{"formula": "cubic potassium sulphide", "sg": "#225", "case": "(111) surface plane", "xc": "r2SCAN+rVV10", "surface energy per unit area [J/m²]": 0.26}
{"formula": "cubic yttria", "xc": "derived from r2SCAN and from diffusion Monte Carlo on cohesion (with LDA's fixed nodes)", "DMC cohesive energy density [eV/Å³]": 0.491}
{"formula": "SrSiO3", "sg": "Pm-3m", "xc": "HSE06", "calculated E_g^dir [eV]": 5.41}
{"formula": "Sr2Ti6O13", "sg": "C2/m", "case": "(201) surface", "xc": "r²SCAN", "remark": "may be polar", "surface energy per unit area [J/m²]": 0.99}
{"formula": "CuAlTe2", "sg": "I-42d", "xc": "HSE06", "calculated energy band gap [eV]": 2.27, "experimental value": "band gap 2.06 eV (approximate)"}
{"formula": "YSc(BO3)2", "sg": "R-3", "xc": "AFQMC on the volume (with the RPA's size correction)", "auxiliary-field QMC bulk modulus B [GPa]": 158.1, "AFQMC equilibrium volume [Å3/atom]": 10.84, "ΔV/V (AFQMC − DFT) [%]": -0.6}
{"formula": "cubic Al₂Co", "sg": "#227", "case": "(100) surface plane, no spin", "xc": "r²SCAN", "surface energy per unit area [J/m²]": 1.90}
{"formula": "LiGdZn2Ge2", "sg": "P63/mmc", "xc": "r²SCAN", "average volume per atom [Å3/atom]": 17.9}
{"formula": "orthorhombic CuHf₂N", "sg": "#63", "xc": "r²SCAN", "heat of formation [eV atom⁻¹]": -1.05}
{"formula": "trigonal Cl₃K₂Na", "sg": "#164", "xc": "r²SCAN", "heat of formation [eV atom⁻¹]": -2.17}
{"formula": "tetragonal CoSi₃Sr", "sg": "#107", "xc": "r²SCAN", "shear strain corresponding to the ideal shear strength [%]": 32, "theoretical shear strength of the (001) planes in the a direction [GPa]": 13.7}
{"formula": "hexagonal MoN₂Zr", "sg": "#194", "xc": "r²SCAN", "shear modulus [GPa]": 126, "elastic modulus (E) [GPa]": 330}
{"formula": "orthorhombic LaMnSi₂", "sg": "#63", "xc": "revTPSS", "remark": "the magnetic order is undecided", "net magnetic moment μ [μB per atom]": 0.48, "experimental value": "net moment 0.45 μB/atom (extrapolated to infinite field, at 4.2 K, by magnetic measurements, on a polycrystal)"}
{"formula": "Co7Si", "sg": "Fm-3m", "xc": "r²SCAN", "heat of formation [eV atom⁻¹]": -0.07}
{"formula": "rhombohedral AuGa₄Rh₅", "sg": "#166", "case": "reaction: release_Ga", "xc": "the RPA on a reaction (on r2SCAN's orbitals)", "ΔE_RPA for Ga(s) release [eV per Ga atom]": 1.45}
{"formula": "tetragonal Ag₃SiTe₄", "sg": "#121", "xc": "r2SCAN+rVV10", "calculated energy band gap [eV]": 0.00}
{"formula": "tetragonal GaTcV", "sg": "#107", "xc": "r²SCAN", "net magnetic moment μ [μB per atom]": 0.00}
{"formula": "anti-rutile dititanium nitride", "case": "(110) surface plane", "xc": "r²SCAN", "surface energy per unit area [J/m²]": 2.52}
{"formula": "Cs3Mg2H7", "sg": "I4/mmm", "xc": "r²SCAN", "mean reaction energy for full H₂ release [eV per molecule]": 1.17, "relative mass loss Δm/m_0 on full H₂ removal [%]": 1.55}
{"formula": "tetragonal Co₂Ga₃Mn", "sg": "#123", "case": "(110) surface plane", "xc": "r²SCAN", "surface energy per unit area [J/m²]": 1.48}
{"formula": "La2TcN3", "sg": "Immm", "case": "no spin", "xc": "r²SCAN", "heat of formation [eV atom⁻¹]": -1.17}
{"formula": "β-calcium metasilicate", "sg": "#2", "xc": "r²SCAN", "density ρ [g/cm^3]": 2.91, "decomposition energy (negative if stable) [meV per atom]": -28, "cohesive energy [eV atom⁻¹]": 6.33, "experimental value": "density 2.92 g/cm³ (wollastonite (triclinic), 293 K)"}
{"formula": "hexagonal CsNiF3", "sg": "P63/mmc", "xc": "r2SCAN+U", "bulk modulus B [GPa]": 30}
{"formula": "Li8Mn5O10", "sg": "P1", "xc": "derived from the RPA on the spins' coupling (on r2SCAN+U's orbitals)", "RPA stabilization energy of the lowest antiferro- or ferrimagnetic order over FM [meV per magnetic atom]": 27}